First-principles data

1. bismuth oxide in Iba2: DFT-HSE06 computed minimum direct band gap 3.30 eV, ρ 8.14 g/cm³; vs measured: Bi2O3 (bismite, P21/c): density 9 g/cm³; Bi2O3 (β, tetragonal, P-421c): band gap 2.58 eV
2. Cs3KHf2O6 in P63/mcm: DFT-r2SCAN computed minimum direct band gap 3.74 eV
3. LaSiN$_{2}$F in C222$_{1}$: r2SCANh computed minimum direct band gap 2.57 eV, bandgap calculated with spin–orbit coupling (SOC) 2.02 eV, ρ 5.20 g/cm³, energy relative to competing phases 203 meV/atom
4. CdSe$_{2}$O$_{5}$ in C2/c: DFT-HSE06 computed minimum direct band gap 4.71 eV, bandgap calculated with spin–orbit coupling (SOC) 4.63 eV
5. GeSi in P-6m2: DFT-HSE06 computed minimum direct band gap 1.09 eV, bandgap calculated with spin–orbit coupling (SOC) 0.85 eV, ρ 3.91 g/cm³, energy relative to competing phases 27 meV/atom; vs measured: Si0.5Ge0.5 (alloy, amorphous): optical gap 1.45 eV (film, hydrogenated a-Si,Ge:H, about 50 at.% Ge, glow discharge, Tauc plot)
6. BeB$_{2}$O$_{4}$ in P$\bar{1}$: DFT-HSE06 computed minimum direct band gap 9.53 eV
7. lead hafnate in R3c: DFT-HSE06 computed minimum direct band gap 4.08 eV; vs measured: PbHfO3 (perovskite, Pbam): band gap 3.4 eV (optical measurement)
8. MgPt3O6 in C2/m: DFT-HSE06 computed minimum direct band gap 2.55 eV, ρ 9.56 g/cm³, energy relative to competing phases 227 meV/atom
9. KMgI3 in Pnma: DFT-HSE06 computed minimum direct band gap 4.26 eV
10. Tl$_{2}$GeTe$_{3}$ in Pnma: DFT-HSE06 computed minimum direct band gap 1.00 eV
11. Y$_{2}$CS in P6$_{3}$/mmc: DFT-HSE06 computed minimum direct band gap 0.98 eV, ρ 4.82 g/cm³
12. zinc blende beryllium selenide: DFT-HSE06 computed minimum direct band gap 5.44 eV, bandgap calculated with spin–orbit coupling (SOC) 3.32 eV; vs measured: smallest direct gap 5.5 eV (zincblende, direct gap at zone centre), band gap 4.2 eV
13. Mg$_{4}$ZrN$_{4}$ in Cmcm: DFT-HSE06 computed minimum direct band gap 2.97 eV, ρ 3.49 g/cm³, energy relative to competing phases 116 meV/atom
14. HgP$_{2}$ in Pna2$_{1}$: DFT-HSE06 computed minimum direct band gap 2.10 eV
15. hafnium germanate in I4$_{1}$/a: DFT-HSE06 computed minimum direct band gap 6.40 eV, bandgap calculated with spin–orbit coupling (SOC) 6.24 eV
16. Mg$_{7}$Be$_{5}$Si$_{6}$O$_{24}$ in P1: DFT-HSE06 computed minimum direct band gap 6.76 eV
17. Al2Si2O7 in P-1: DFT-HSE06 computed minimum direct band gap 7.28 eV, ρ 3.21 g/cm³, energy relative to competing phases 47 meV/atom; vs measured: Al2Si2O7 (metakaolinite): density 2.6 g/cm³ (298 K)
18. Sr$_{3}$IrO$_{6}$ in P2$_{1}$/c: DFT-HSE06 computed minimum direct band gap 2.09 eV
19. magnesium acetylide in P4$_{2}$/mnm: DFT-HSE06 computed minimum direct band gap 4.01 eV, ρ 2.10 g/cm³, energy relative to competing phases 408 meV/atom; vs measured: density 2.1 g/cm³ (tetragonal)
20. In$_{3}$GaSe$_{3}$ in Pnnm: DFT-HSE06 computed minimum direct band gap 0.95 eV, bandgap calculated with spin–orbit coupling (SOC) 0.94 eV
21. Li$_{3}$BaYMg$_{2}$Sb$_{4}$ in P3m1: DFT-HSE06 computed minimum direct band gap 1.50 eV
22. zirconium dichloride in P6$_{3}$/mmc: HSE06+D3 computed minimum direct band gap 2.11 eV, ρ 4.40 g/cm³, energy relative to competing phases -110 meV/atom
23. Cd$_{4}$Te$_{3}$S in R3m: DFT-HSE06 computed minimum direct band gap 1.06 eV
24. Pb$_{6}$ZrTe$_{8}$ in Fm$\bar{3}$m: DFT-HSE06 computed minimum direct band gap 1.63 eV